| formula | space group | method | result | experimental value |
|---|---|---|---|---|
| CoSn-type RhPb | - | r²SCAN | energy of formation -0.15 eV/atom | formation enthalpy -33 kJ/mol (high-temperature direct synthesis calorimetry) |
| CsRh3Se5 | C2/m | r2SCAN+rVV10 | theoretical band gap 0.07 eV | - |